{"formula": "hafnon (HfSiO4)", "xc": "HSE06@PBE", "calculated smallest direct gap [eV]": 7.651}
{"formula": "Ge1 Si1 Sn1(11-20)", "sg": "P3m1", "case": "6.2-Å-thick slab passivated with hydrogen", "xc": "r²SCAN+rVV10", "calculated smallest direct gap [eV]": 1.617}
{"formula": "Ge1 O4 Si1(010)", "sg": "P2_1/c", "case": "8.7 Å thick film", "xc": "PBE0+D3(BJ)", "calculated smallest direct gap [eV]": 5.423}
{"formula": "Ga2 S1 Se1", "sg": "P-3m1", "xc": "HSE06@PBE", "calculated smallest direct gap [eV]": 2.012}
{"formula": "polar orthorhombic HfO2(100)", "sg": "Pca2_1", "case": "7.9 Å thick film", "xc": "HSE06@PBE", "calculated smallest direct gap [eV]": 5.873, "expt.": "bulk HfO2 (monoclinic, P21/c): smallest direct gap 5.61 eV (powder, 300 K, diffuse reflectance)"}
{"formula": "scandium indium nitride Sc2InN3", "case": "(001)-oriented slab, approximately 10 Å thick, {110} in cubic notation, with aluminum replacing the outermost scandium", "xc": "GGA-PBEsol", "remark": "doubtful: the gap is so narrow that the bands may be crossed or inverted", "calculated smallest direct gap [eV]": 0.064}
{"formula": "Cu1 Ga1 S1 Te1", "sg": "R3m", "xc": "HSE", "remark": "doubtful: the step to a band edge, which was taken from another method's bands, may not hold here", "calculated smallest direct gap [eV]": 1.449}
{"formula": "indium gallium aluminum arsenide InGa2Al2As5", "sg": "Cm", "case": "(010)-oriented surface, 4.1 Å thick film", "xc": "HSE06@PBE", "calculated smallest direct gap [eV]": 2.445}
{"formula": "S1 Se1 W1", "sg": "P-3m1", "case": "isolated sheet, 1 layer thick", "xc": "GLLB-SC", "calculated smallest direct gap [eV]": 2.439, "expt.": "S1 Se1 W1 (alloy, P63/mmc): optical gap 1.77 eV (1 layer, micro-photoluminescence peak)"}
{"formula": "w-BN", "xc": "GGA-PBE", "calculated smallest direct gap [eV]": 8.238, "expt.": "BN (hexagonal (layered), P63/mmc): smallest direct gap 6.42 eV (film, 300 K, photocurrent excitation spectroscopy)"}
{"formula": "Al2 C1 O1(11-20)", "sg": "R3m", "case": "6.5 Å thick film", "xc": "GGA-PBE", "calculated smallest direct gap [eV]": 0.367}
{"formula": "yttrium silver telluride YAgTe2", "sg": "P-42_1m", "xc": "DFT-LDA", "calculated smallest direct gap [eV]": 0.861}
{"formula": "Se1 Te1 Zn2", "sg": "P3m1", "xc": "HSE06@PBE", "calculated smallest direct gap [eV]": 1.213, "expt.": "ZnSe0.5Te0.5 (alloy, F-43m): band gap 2.3 eV"}
{"formula": "magnesium zinc oxide MgZnO2", "sg": "P4/mmm", "xc": "GGA-PBEsol", "calculated smallest direct gap [eV]": 2.562, "expt.": "MgZnO2 (alloy, P63mc): band gap 4.5 eV (film)"}
{"formula": "zirconium titanium oxide ZrTiO4", "sg": "I4_1/a", "case": "(001)-oriented surface, 5.2 Å thick film", "xc": "GGA-PBEsol", "calculated smallest direct gap [eV]": 3.247, "expt.": "bulk ZrTiO4 (alloy, Pbcn): band gap 3.65 eV (diffuse reflectance at room temperature)"}
{"formula": "tungsten molybdenum telluride WMoTe4", "sg": "C2/m", "case": "isolated sheet, 2-layer slab", "xc": "GGA-PBEsol", "calculated smallest direct gap [eV]": 0.993}
{"formula": "ScAlN2", "sg": "P4/mmm", "case": "(110) surface, 10.7 Å film", "xc": "HSEsol", "calculated smallest direct gap [eV]": 2.434}
{"formula": "Se1 Te1 W1", "sg": "P-3m1", "case": "isolated sheet, 1 layer thick", "xc": "HSE06@PBE", "calculated smallest direct gap [eV]": 1.827}
{"formula": "Cd3 Se2 Te2 Zn1", "sg": "Cm", "xc": "HSE06@PBE", "calculated smallest direct gap [eV]": 1.097}
{"formula": "cubic diamond (C)", "case": "(110)-oriented surface, 8.8-Å-thick slab passivated with hydrogen", "xc": "HSE", "calculated smallest direct gap [eV]": 2.826, "expt.": "C (Fd-3m): smallest direct gap 7.06 eV (extrapolated to 0 K, by spectroscopic ellipsometry, on type IIa diamond, or 7.14 eV by another analysis of the spectra)"}
{"formula": "ilmenite-type MgSnO3(11-20)", "sg": "R-3", "case": "10.5 Å thick film", "xc": "HSE06@PBE", "calculated smallest direct gap [eV]": 3.080}
{"formula": "MgCdCl4", "sg": "C2/m", "case": "sheet, 1 layer", "xc": "HSE", "calculated smallest direct gap [eV]": 5.689}
{"formula": "Si1 Sn1(0001)", "sg": "P6_3/mmc", "case": "6.9-Å-thick slab passivated with hydrogen", "xc": "HSE06@PBE", "calculated smallest direct gap [eV]": 1.319}
{"formula": "gallium aluminum arsenide GaAlAs2", "sg": "P3m1", "case": "(11-20)-oriented surface, 10.0 Å thick film", "xc": "HSEsol", "calculated smallest direct gap [eV]": 2.254}